First-principles data

Crystal & Space group & System & Theory & Result & experiment \\
\hline
ordered In$_{0.5}$Ga$_{0.5}$P & P3m1 & - & PET-OMAD-S (machine-learned potential) & shear modulus (Hill average) 34.54 GPa; Young's modulus (Hill average) 88.88 GPa; elastic constant C11 114.9 GPa; elastic constant C12 49.76 GPa; elastic constant C13 36.87 GPa; elastic constant C33 149.2 GPa & - \\
PbCd$_2$Se$_3$ & Imm2 & - & SevenNet-l3i5 (machine-learned potential) & shear modulus (Hill average) 4.67 GPa; Young's modulus (Hill average) 13.47 GPa; Poisson's ratio (Hill average) 0.443; longitudinal speed of sound in a polycrystal 2.859 km/s; transverse speed of sound in a polycrystal 0.918 km/s; elastic Debye temperature 96.60 K & - \\
RbLaAl$_2$Ge$_2$ & Pmm2 & - & PET-MAD-S 1.6 (machine-learned potential) & shear modulus (Hill average) 35.70 GPa; Young's modulus (Hill average) 87.41 GPa & - \\
NaMgSb & P4/nmm & at the lattice parameters of NaMgBi & PBEsol+D3(BJ)-ATM & shear modulus (Hill average) 16.54 GPa; Young's modulus (Hill average) 40.92 GPa; elastic constant C11 62.61 GPa; elastic constant C12 3.71 GPa; elastic constant C13 12.67 GPa & - \\
LiMgGa$_2$ & P2/m & - & MACE-MPA-0 (machine-learned potential) & shear modulus (Hill average) 19.36 GPa; Young's modulus (Hill average) 49.76 GPa; Poisson's ratio (Hill average) 0.285; longitudinal speed of sound in a polycrystal 3.992 km/s; transverse speed of sound in a polycrystal 2.188 km/s; elastic Debye temperature 279.6 K & - \\
ceria (CeO2) & Fm-3m & - & GGA-PBE & shear modulus (Hill average) 65.92 GPa; Young's modulus (Hill average) 175.3 GPa; elastic constant C11 324.4 GPa; elastic constant C12 95.58 GPa; elastic constant C44 44.79 GPa & shear modulus 82.7 GPa (cubic fluorite, ceramic, ultrasonic shear sound speed and XRD density), Young's modulus 200 GPa (ceramic, 297 K), C11 403 GPa (fluorite, single crystal, 298 K), C12 105 GPa (Brillouin scattering), C44 60 GPa (Brillouin scattering) \\
ordered CuIn$_{0.5}$Ga$_{0.5}$O$_2$ & P$\bar{3}$m1 & - & GGA-PBE & shear modulus (Hill average) 40.09 GPa; Young's modulus (Hill average) 108.8 GPa; elastic constant C11 164.1 GPa; elastic constant C12 76.77 GPa; elastic constant C13 93.41 GPa; elastic constant C33 353.9 GPa & - \\
ordered In$_{0.25}$Ga$_{0.5}$Al$_{0.25}$Sb & Cm & - & MACE-MPA-0 (machine-learned potential) & shear modulus (Hill average) 23.22 GPa; Young's modulus (Hill average) 59.89 GPa & - \\